Calculations on CsSn(CO₃)F [P6̄m2] with DFT-PBE yield a net moment of 0.0 μB per atom.
Calculations on CsLuSn₂O₆ [Cmcm] (gap: HSE06, wavelength: 589, thickness: 500) with r²SCAN with spin-orbit coupling, by independent particles and with the shift to HSE06's gap, at long wavelengths yield a long-wave refractive index by independent particles with spin-orbit coupling of 1.71 and a long-wave birefringence by independent particles with spin-orbit coupling of 0.099.
With r²SCAN+rVV10, we obtain for Nb₅Sb₂Te₂ [C2/m] a net moment of 0.0 μB per atom.
Calculations on Li2MgSiTe4 [I-4] with DFT-r2SCAN yield a density of 3.88 g/cm³ and a cohesive energy of 3.08 eV/atom.
Calculations on Rb2Bi2O5 [P4/mmm] with DFT-r2SCAN yield a least plasma energy over polarisations of 0.65 eV, a share of sunlight that a flat surface absorbs of 57 %, a plasmonic quality −ε1/ε2 at 633 nm of 0.00, a reflectance at 633 nm of 40 %, a transmittance of daylight through a film 10 nm thick of 88 % and a contrast of the reflectance between polarisations at 633 nm of 40 points.
With r²SCAN+D4, we obtain for Zr5Te6 [Pm] an energy of formation of -1.0 eV per atom.
Calculations on boron nitride [P6̄m2] with G0W0 with spin-orbit coupling yield a calculated band gap of 6.6 eV. Experimentally, BN (P-6m2) has an optical gap of 6.04 eV (deep-UV cryogenic micro-photoluminescence of the exciton).
With r²SCAN+D4, we obtain for I-gold monobromide an electron mass in the lightest direction of 0.21 mₑ, an electron mass in the heaviest direction of 0.28 mₑ, a density-of-states mass of the electrons of 0.24 mₑ, an electrons' distance to the next band at their edge of 0.12 eV, an electrons' least distance to the next band, among the states near their edge of 0.03 eV and a hole mass in the lightest direction of 0.30 mₑ.
With DFT-r2SCAN, we obtain for CaZnPb [P6₃mc] a net moment of 0.0 μB per atom.
With DFT-r2SCAN, we obtain for Li₂ZnGa [F4̄3m] a ratio of the second-greatest to the greatest of the three principal plasma energies of 1.
Calculations on LiGa2Al [P4/mmm] with DFT-PBEsol yield a resistivity at 300 K of a square wire 8 nm wide of 14.7 μΩ cm.
Calculations on AgVTeO₅ [P2₁/c] with r²SCAN, of the electrons alone, at long wavelengths yield a refractive index of 2.202 and a birefringence of 0.134.
With DFT-HSE06, we obtain for stannous sulfate [Pnma] a calculated least direct gap of 5.38 eV and a density of 3.44 g/cm³. Experiment gives SnSO4 (orthorhombic, Pnma) a density of 4.15 g/cm³ (298 K).
With DFT-r2SCAN, we obtain for Li2ZnIn2 [P4/m] a density of 5.53 g/cm³, an energy above competing phases of 104 meV/atom, a cohesive energy of 2.09 eV/atom and a states at Fermi level of 0.29 per eV per atom.
Calculations on Li₅Sn₂ [R3̄m] with DFT-r2SCAN yield a volume of 18 Å³ per atom. As measured, it has a volume of 18.37 Å³/atom (diffraction).
With DFT-PBEsol, we obtain for PdAsS [Pca2₁] (wavelength: 633, thickness: 10) a least plasma energy over polarisations of 3.23 eV, a reflectance at 633 nm of 49 %, a plasmonic quality −ε1/ε2 at 633 nm of 0.00, a lightness L* of 74, a redness a* of 3 and a yellowness b* of -1.
Calculations on KBa(BH₄)₂ [R3̄m] with r²SCAN+rVV10 yield a density of 2.50 g/cm³, an energy above competing phases of 52 meV/atom, a cohesive energy of 3.31 eV/atom and a states at Fermi level of 0.18 per eV per atom.
With DFT-HSE06, we obtain for ReTc₅Sn₂As₁₂ [Fmm2] a calculated least direct gap of 1.24 eV and a calculated band gap with spin-orbit coupling of 1.10 eV.
Calculations on PbICl [Pnma] with DFT-r2SCAN yield a net moment of 0.0 μB per atom.
Calculations on wurtzite ZnO [P63mc] with DFT-PBEsol yield an energy of formation of -1.5 eV per atom. Measurements on it find a formation enthalpy of -348.28 kJ/mol (zincite, 298 K).
Calculations on CaTiN₂ [P4/nmm] with DFT-r2SCAN yield a density of 3.57 g/cm³.
Calculations on MgAg6In [Fm-3m] with DFT-r2SCAN yield an energy of formation of -0.1 eV per atom.
With DFT-PBEsol, we obtain for LuRuIr₂B₄ [P2₁/m] a net moment of 0.0 μB per atom.
With r²SCAN+rVV10, we obtain for WGeSi [I4mm] a volume of 14 Å³ per atom.